Computed values

RhCo3 (P-6m2, hexagonal) | CHGNet 0.3.0 (machine-learned potential) | volume per atom 12.0 Å³ per atom
tetragonal CaTiO3 (I4/mcm, tetragonal), uniaxial ε_[110] = +1.5%, ε_⊥ = 0 | r2SCAN+D3(BJ) (remark: doubtful) | hole conductivity effective mass (directional harmonic mean) 1.962 m₀
MnRh2WO8 (Cmmm, orthorhombic), -3.6% (100) biaxial strain | PBEsol+DMFT | largest screened d-shell local moment in the paramagnetic phase 2.946 Bohr magnetons | instantaneous d-shell moment (maximum over sites) 3.129 Bohr magnetons
NbMn8Fe3 (P3m1, trigonal) | SevenNet-0 (machine-learned potential) | min. optical phonon freq. at Γ (imag. as negative) 57.82 cm⁻¹
Mn4FeRu3Ni4Ga4 (P-43m) | HSE06 hybrid DFT (remark: doubtful) | ΔE_f -0.34 eV atom⁻¹
MnAs2O6 (P-31m, trigonal) | HSE06 hybrid DFT | largest single-site spin moment (m_max) 4.631 Bohr magnetons
Ga2SeS (P2/m, monoclinic) | GGA-PBEsol | S-wave velocity of the polycrystalline material 2.263 km/s | θ_D from elastic constants 268.4 K
IrMn (P4/mmm), +2.4% shear strain between [110] and [001] | rVV10 | computed energy band gap 0.00 eV
HfZrAl4 (F-43m, cubic) | vdW-DF2 | volume per atom 18.3 Å³ per atom
ScNi4Zn (F-43m, cubic), +1.5% (001) biaxial strain | HSE06 hybrid DFT | volume per atom 12.7 Å³ per atom
SbNSe (P2_1/c, monoclinic), -1% (001) biaxial strain | optB88-vdW | hole conductivity effective mass (directional harmonic mean) 0.270 m₀
Mg3ZnN2O (P4/mmm, tetragonal) | HSE06 hybrid DFT | computed E_g^dir 1.353 eV | G_Hill 70.08 GPa | modulus of elasticity (Hill average) 178.3 GPa | elastic modulus C11 278.0 GPa | elastic modulus C12 18.07 GPa | elastic modulus C13 65.68 GPa
hexagonal InGaO3 (P6_3/mmc, hexagonal) | r2SCAN meta-GGA | density 6.668 g/cm³ | nearest-neighbor distance averaged over all atoms 1.992 Å | lattice parameter a 3.329 Å | unit-cell parameter c 12.07 Å | average first-shell bond length around the O site 2.077 Å [experiment: a = 3.31, c = 12.039 Å (diffraction)]
Hf2ZrScNb4 (Cm, monoclinic) | TM | density of states within about 0.4 eV of the Fermi energy 1.375 states/eV per atom
Pt4BSi (C2/m, monoclinic) | HSE06 hybrid DFT | computed energy band gap 0.00 eV
Hf4Ru5In (P4/mmm, tetragonal) | optB88-vdW | ΔE_f -0.72 eV atom⁻¹